Computed values

Task: estimate the DFT-HSE06 result for strontium azide (Sr(N₃)₂) in #139.
Answer: calculated electronic band gap 4.13 eV

Q: What does DFT-HSE06 give for GaPN₂ in #4?
A: The calculated electronic band gap is 2.91 eV.

Task: estimate the DFT-r2SCAN result for Ni₄Ga₃ in #148.
Answer: calculated electronic band gap 0.00 eV

Q: What does r2SCAN+rVV10 give for CsCuZrTe3 in Cmcm?
A: The calculated electronic band gap is 0.00 eV.

Q: What does DFT-HSE06 give for yttrium scandate (YScO₃) in #161?
A: The calculated electronic band gap is 6.27 eV.
Measurements on YScO3 (phase not stated) find a band gap of 5.8 eV (film, co-sputtered on Ge).

Task: estimate the DFT-r2SCAN result for Sr₂MgUO₆ in #14.
Answer: calculated electronic band gap 2.38 eV

Q: What does DFT-HSE06 give for NaAsS₂ in #9?
A: The calculated electronic band gap is 2.36 eV.
When NaAsS2 (P21/c) is measured, the band gap is 2.23 eV.

Task: estimate the DFT-HSE06 result for BiScB₂S₆ in #148.
Answer: calculated electronic band gap 2.13 eV

Q: What does DFT-HSE06 give for LiGeI₃ in #1?
A: The calculated electronic band gap is 2.18 eV.

Task: estimate the r2SCAN+rVV10 result for Ba₇SrTi₈O₂₄ in #160.
Answer: calculated electronic band gap 2.68 eV

Q: What does DFT-HSE06 give for barium tellurite (BaTeO₃) in #161?
A: The calculated electronic band gap is 4.42 eV.
When BaTeO3 (P21/m) is measured, the band gap is 3.7 eV (powder, diffuse reflectance).

Q: What does DFT-r2SCAN give for CoNiBeSi in #129?
A: The calculated electronic band gap is 0.00 eV.